DFT results

crystal; space group; system; functional; result; experiment
Ni₃Sn; Fm3̄m, cubic; -; GGA-PBE; "lattice constant a 5.937 Å; density 9.358 g/cm³; mean distance to the nearest neighbour 2.571 Å"; a = 5.98 Å (Fe3Al type (D0_3))
PbGe3Se4; Pm; -; r²SCAN+rVV10; "lattice constant a 4.531 Å; lattice constant b 3.918 Å; lattice constant c 11.21 Å; density 6.184 g/cm³; mean distance to the nearest neighbour 2.585 Å; β of the conventional cell 90.04 °"; -
Hf₂Pt₂SSe₇; P3m1, trigonal; (0001) biaxial strain, ε = +1.5%; PBE+D3(BJ); "lattice constant a 3.760 Å; lattice constant c 22.11 Å; density 8.170 g/cm³; mean distance to the nearest neighbour 2.581 Å; shortest distance from Se to its first shell of neighbours 2.521 Å; longest distance from Se to its first shell of neighbours 2.693 Å"; -
Ta3S2; Aem2; -1.5% biaxial strain in the (100) plane; GGA-PBE; "lattice constant a 7.585 Å; lattice constant b 17.13 Å; lattice constant c 5.562 Å; density 11.16 g/cm³; mean distance to the nearest neighbour 2.477 Å; shortest distance from S to its first shell of neighbours 2.432 Å"; Ta3S2 (Aem2): a = 7.478, b = 17.222, c = 5.605 Å (diffraction, on the paper's own axes)
Nb2WMoS8; Pmm2; -; r²SCAN+rVV10; "lattice constant a 3.258 Å; lattice constant b 12.12 Å; lattice constant c 5.649 Å; density 5.378 g/cm³; mean distance to the nearest neighbour 2.435 Å; shortest distance from Mo to its first shell of neighbours 2.424 Å"; -
Cd₃MnTe₄; Pmm2, orthorhombic; (001) biaxial strain, ε = +4.5%; r²SCAN; "lattice constant a 4.802 Å; lattice constant b 9.611 Å; lattice constant c 6.071 Å; density 5.349 g/cm³; mean distance to the nearest neighbour 2.815 Å; shortest distance from Te to its first shell of neighbours 2.767 Å"; -
NbO₄Ti; Cmmm, orthorhombic; (100) biaxial strain, ε = -2%; GGA-PBEsol; "lattice constant a 6.671 Å; lattice constant b 6.625 Å; lattice constant c 2.895 Å; density 5.315 g/cm³; mean distance to the nearest neighbour 1.952 Å; shortest distance from Ti to its first shell of neighbours 1.927 Å"; -
TlBiS₂ (thallium bismuth sulfide); R3̄m, rhombohedral; -; r²SCAN; "lattice constant a 4.121 Å; lattice constant c 22.27 Å; density 7.261 g/cm³; mean distance to the nearest neighbour 2.937 Å; shortest distance from Tl to its first shell of neighbours 3.205 Å; longest distance from Tl to its first shell of neighbours 3.205 Å"; a = 4.104, c = 21.93 Å (X-ray diffraction)
Ge₅Sn₃; P3m1, trigonal; -; GGA-PBE; "lattice constant a 4.307 Å; lattice constant c 28.26 Å; density 5.261 g/cm³; mean distance to the nearest neighbour 2.593 Å; shortest distance from Sn to its first shell of neighbours 2.655 Å; longest distance from Sn to its first shell of neighbours 2.859 Å"; -
BaI₂InP; P6̄m2, hexagonal; at p = 6 GPa; rVV10; "lattice constant a 4.201 Å; lattice constant c 11.38 Å; density 5.129 g/cm³; mean distance to the nearest neighbour 2.950 Å; mean distance from the In site to its 3 nearest neighbours 2.425 Å"; -
Al₂CeO₆Pb; R32, rhombohedral; -; GGA-PBE; "lattice constant a 5.403 Å; lattice constant c 13.16 Å; density 7.448 g/cm³; mean distance to the nearest neighbour 2.018 Å; shortest distance from Ce to its first shell of neighbours 2.288 Å; longest distance from Ce to its first shell of neighbours 2.288 Å"; -
Hf₂O₁₂Si₂SnZr; C2, monoclinic; ε_[010] = -1%, uniaxial; LDA; "lattice constant a 11.28 Å; lattice constant b 12.51 Å; lattice constant c 5.938 Å; density 3.781 g/cm³; mean distance to the nearest neighbour 1.753 Å; shortest distance from Sn to its first shell of neighbours 1.916 Å"; -